DFT results

Task: estimate the r²SCAN+D4 result for rhombohedral InTe (R3m).
Answer: volume 36 Å³/atom
In experiments on InTe (Fm-3m), the volume is 29.22 Å³/atom (diffraction).

Task: estimate the DFT-HSE06 result for Rh3Al (P63/mmc).
Answer: density of states within about 0.2 eV of the Fermi level 0.498 states/eV per atom

Q: What does DFT (LDA) give for Ca4TeSI2 (P2/m) (on the lattice of Ba4TeSI2)?
A: The theoretical band gap is 0.0 eV.

Q: What does PET-OMat-S (machine-learned potential) give for Zr2Pt2GaP (I-42d)?
A: The lowest optical phonon at the zone centre (negative if imaginary) is 73.60 cm⁻¹, the mean lattice thermal conductivity at 300 K is 4.639 W/(m K), the lattice thermal conductivity across the c axis at 300 K is 4.966 W/(m K), the lattice thermal conductivity along the c axis at 300 K is 3.983 W/(m K) and the mean lattice thermal conductivity at 300 K with a single isotope of each element is 4.703 W/(m K).

Q: What does HSE06+BSE give for tetragonal Li₄OBr₂ (I4/mmm) (uniaxial [110] strain of +2.25%)?
A: The refractive index at 589 nm with excitons is 2.020.

Q: What does DFT-HSE06 give for rhombohedral CaIn₂PbCl₆ (R3)?
A: The theoretical smallest direct gap is 4.270 eV.

Q: What does DFT-HSE06 give for tetragonal VPt₃Zn₂ (P4/mmm)?
A: The density of states within about 0.2 eV of the Fermi level is 0.381 states/eV per atom, the shear modulus (Hill average) is 89.57 GPa, the Young's modulus (Hill average) is 235.1 GPa, the elastic constant C11 is 388.8 GPa, the elastic constant C12 is 103.3 GPa and the elastic constant C13 is 154.3 GPa.

Task: estimate the DFT-PBEsol result for RhSi2 (Fm-3m) (remark: doubtful: two programs disagree under PBEsol).
Answer: electron-phonon coupling constant λ 0.737

Q: What does vdW-DF2 give for cubic Mg₃SiO (Pm3̄m)?
A: The lowest optical phonon at the zone centre (negative if imaginary) is 131.8 cm⁻¹.

Q: What does rVV10 give for hexagonal LaFBr₂ (P6₃/mmc) (remark: without LO-TO splitting)?
A: The highest zone-center phonon frequency is 302 cm-1.

Q: What does DFT-PBEsol give for cubic YbCo₂ (Fd3̄m) ((001)-plane biaxial strain: +3%, cell clamped out of plane)?
A: The theoretical band gap is 0.0 eV.

Q: What does DFT-PBEsol give for orthorhombic Ca₂SiGeO₆ (Pmc2₁)?
A: The mean electron effective mass is 0.45 m_e.